{"formula": "Ti₂VMoN₄", "sg": "Cm, No. 8", "case": "+1.2% biaxial strain in the (010) plane", "xc": "DFT-PBE", "volume [Å³ per atom]": 10}
{"formula": "SnGeSiO₆", "sg": "P2, No. 3", "xc": "MACE-MPA-0 (machine-learned potential)", "volume [Å³ per atom]": 18}
{"formula": "wolframite-type FeWO₄", "case": "+2% uniaxial strain along [001]", "xc": "PET-OMat-S (machine-learned potential)", "volume [Å³ per atom]": 12, "measured": "unstrained FeWO4 (P2/c): volume = 11.26 Å³/atom (diffraction)"}
{"formula": "CsSb₂Se₄", "sg": "P1̄, No. 2", "case": "+3% biaxial strain in the (001) plane", "xc": "MACE-MPA-0+D3(BJ) (machine-learned potential)", "volume [Å³ per atom]": 31}
{"formula": "Ti₅Nb", "sg": "Pmmm, No. 47", "case": "+1.2% biaxial strain in the (010) plane", "xc": "optB88-vdW", "volume [Å³ per atom]": 17}
{"formula": "ZrTi3O8", "sg": "P2", "case": "+1.6% uniaxial strain along [001]", "xc": "MACE-MPA-0 (machine-learned potential)", "volume [Å³ per atom]": 11}
{"formula": "Te₂MoS₉", "sg": "Cmmm, No. 65", "xc": "PET-MAD-S 1.6 (machine-learned potential)", "volume [Å³ per atom]": 28}
{"formula": "CaCoO2", "sg": "P4/mmm", "case": "+2% uniaxial strain along [100]", "xc": "rigid-ion Morse (force field)", "volume [Å³ per atom]": 12}
{"formula": "Bi₂Se₃", "sg": "Pnma, No. 62", "case": "-1.5% biaxial strain in the (010) plane", "xc": "PBE+D3(BJ)", "volume [Å³ per atom]": 27, "measured": "unstrained Bi2Se3 (Pnma): volume = 28.11 Å³/atom (diffraction)"}
{"formula": "Si₄Ge₃C", "sg": "P4̄3m, No. 215", "case": "+2% uniaxial strain along [111]", "xc": "SevenNet-0 (machine-learned potential)", "volume [Å³ per atom]": 19}
{"formula": "Zr2S3Se", "sg": "P-3m1", "xc": "MACE-MPA-0+D3(BJ) (machine-learned potential)", "volume [Å³ per atom]": 23}
{"formula": "YScB₂N₄", "sg": "Cm, No. 8", "xc": "DFT-r2SCAN", "volume [Å³ per atom]": 12}
{"formula": "cubic SrSnO₃", "xc": "DFT-PBEsol", "volume [Å³ per atom]": 13, "measured": "SrSnO3 (Pnma): volume = 13.13 Å³/atom (diffraction)"}
{"formula": "HfTaSi", "sg": "Ima2", "xc": "DFT-r2SCAN", "volume [Å³ per atom]": 17}
{"formula": "MnPtP", "sg": "F4̄3m, No. 216", "xc": "DFT-PBEsol", "volume [Å³ per atom]": 16}
{"formula": "InGaP₂", "sg": "Pmn2₁, No. 31", "case": "+2% uniaxial strain along [100]", "xc": "MACE-MPA-0+D3(BJ) (machine-learned potential)", "volume [Å³ per atom]": 23}
{"formula": "A15 Nb₃Ga", "xc": "DFT-PBEsol", "volume [Å³ per atom]": 17, "measured": "volume = 17.21 Å³/atom (diffraction)"}
{"formula": "ZrTi₃N₄", "sg": "I4/mmm, No. 139", "xc": "GFN1-xTB (tight binding)", "volume [Å³ per atom]": 9}
{"formula": "Pd3In3Sn2", "sg": "R3m", "xc": "DFT-PBE", "volume [Å³ per atom]": 23}
{"formula": "LiLaF₄", "sg": "P6̄m2, No. 187", "xc": "SevenNet-0 (machine-learned potential)", "volume [Å³ per atom]": 13}
{"formula": "LaHf₃Bi₅", "sg": "P6̄2m, No. 189", "case": "at 4.5 GPa", "xc": "PET-OMat-S (machine-learned potential)", "volume [Å³ per atom]": 37}
{"formula": "BiSb₃Te₆", "sg": "Cm, No. 8", "case": "+3% biaxial strain in the (100) plane", "xc": "PBE+D3(BJ)", "volume [Å³ per atom]": 32}
{"formula": "LiCd₂", "sg": "P6/mmm, No. 191", "xc": "PBE+D3(BJ)", "volume [Å³ per atom]": 20}
{"formula": "half-Heusler HfNiSi", "case": "+1.5% uniaxial strain along [001]", "xc": "PET-OMat-S (machine-learned potential)", "volume [Å³ per atom]": 16}
{"formula": "TlAlPAs", "sg": "P3m1, No. 156", "xc": "PET-OMAD-S (machine-learned potential)", "volume [Å³ per atom]": 25}
{"formula": "Ge₇C", "sg": "Amm2, No. 38", "xc": "r2SCAN+D3(BJ)", "volume [Å³ per atom]": 20}
{"formula": "Pb₂GeS₃", "sg": "P3̄m1, No. 164", "xc": "DFT-PBEsol", "volume [Å³ per atom]": 23}
{"formula": "CaTlAlN₂", "sg": "Cm, No. 8", "xc": "DFT-PBEsol", "volume [Å³ per atom]": 14}
{"formula": "Hf₅S₂Se₈", "sg": "P3̄m1, No. 164", "case": "+3% biaxial strain in the (0001) plane", "xc": "PBE+D3(BJ)", "volume [Å³ per atom]": 25}
{"formula": "Na₂S", "sg": "P6₃/mmc, No. 194", "xc": "DFT-r2SCAN", "volume [Å³ per atom]": 20, "measured": "Na2S (Fm-3m): volume = 23.39 Å³/atom (diffraction)"}
{"formula": "MnFeCo₂Pt₂Ni₂", "sg": "P4/mmm, No. 123", "xc": "DFT-PBE", "volume [Å³ per atom]": 13}
{"formula": "W₂B", "sg": "I4/mcm, No. 140", "xc": "PET-OMat-S (machine-learned potential)", "volume [Å³ per atom]": 12, "measured": "volume = 12.26 Å³/atom (diffraction)"}